Calculated properties

K2LiBi (space group P6/mmm, #191)
functional: DFT (r2SCAN)
cell volume per atom: 46.8 A^3/atom

rock salt thallium chloride (space group Fm-3m, #225)
functional: r2SCAN+rVV10, harmonic
min ω_opt(Γ) (r2SCAN, < 0 if imaginary): 85 cm^-1
maximum Γ-point phonon frequency ω_max (r²SCAN, no non-analytic term correction): 85 cm^-1
r2SCAN frequency of the softest cell-doubling mode (imaginary shown as negative): -29 cm^-1
frequency of the most unstable phonon mode from r2SCAN (negative, or 0 if all modes are stable): -29 cm^-1
maximum phonon frequency (r2SCAN): 167 cm^-1
experimental value: TlCl (Pm-3m): zone-centre TO phonon 63 cm⁻¹ (infrared reflectivity oscillator fit)

C40 niobium disilicide
functional: DFT (PBE)
heat of formation: -0.56 eV atom⁻¹
experimental value: formation enthalpy -161.1 kJ/mol (powder, 298 K, direct synthesis calorimetry)

K3Bi2(PO4)3 (space group P6_3/m, #176)
functional: DFT (r2SCAN)
heat of formation: -2.21 eV atom⁻¹

LuN (space group Fm-3m)
functional: DFT (PBE)
total magnetic moment per atom: 0.00 μB/atom

Cu2ZnTiS4 (space group I-4, #82), temperature: 300, doping: 20
functional: r2SCAN's bands with HSE06's correction to the gap (with spin-orbit coupling)
calculated signed energy gap Eg including SOC (negative for overlapping bands): 1.76 eV

BaNiRh3O8 (space group R-3m, #166)
functional: r2SCAN+U
calculated energy band gap: 0.00 eV

BaFe2Se2S2 (space group C2/m)
functional: r2SCAN linear response, Monte Carlo
linear-response Néel temperature TN: 384 K